Simulation summary

compound & symmetry & method & remark & formation energy [eV/atom] & observed \\
\hline
Ga2AlAs2P & Imm2, No. 44 & PET-MAD-S 1.6 (machine-learned potential) & - & -0.53 & - \\
RuNi3Al4 & P4/mmm, No. 123 & DFT (r2SCAN) & - & -0.72 & - \\
RhGa & P213 & DFT (r2SCAN) & - & -0.66 & RhGa (Pm-3m): formation enthalpy = -0.759 eV per atom (give or take 0.024, by direct synthesis calorimetry) \\
lithium tetraselenophosphate & Pmn21, No. 31 & AM05 & - & -0.76 & - \\
BiPbF7 & P-1, No. 2 & r2SCAN+rVV10 & - & -2.26 & - \\
Rh6Cu3AlIn2 & C2/m, No. 12 & DFT-PBEsol & - & -0.24 & - \\
ZnGa2O4 & Cmcm & SevenNet-0 (machine-learned potential) & - & -1.65 & - \\
Mn3Sb & Cmcm, No. 63 & DFT-PBEsol & doubtful: it relaxed to a cell whose proportions differ from the given one's by over 8% & 0.01 & - \\
zinc-blende CdSe & F-43m & HSE06+D3(BJ) & - & -0.69 & CdSe (P63mc): formation enthalpy = -32.6 kcal/mol, or -0.707 eV/atom (300 K) \\
uranium sesquinitride & P-3m1, No. 164 & DFT (r2SCAN) & - & -1.64 & U2N3 (Ia-3): formation enthalpy = -169 kcal/mol (298 K) \\
MnIr7 & I4/mmm & hybrid DFT (HSE06) & doubtful: it includes the strain energy of another functional's geometry & -0.13 & - \\
copper germanium selenide & Cc, No. 9 & vdW-DF2 & - & -0.27 & formation enthalpy = -173.9 kJ/mol (powder, 298 K, EMF with a solid Cu+ electrolyte) \\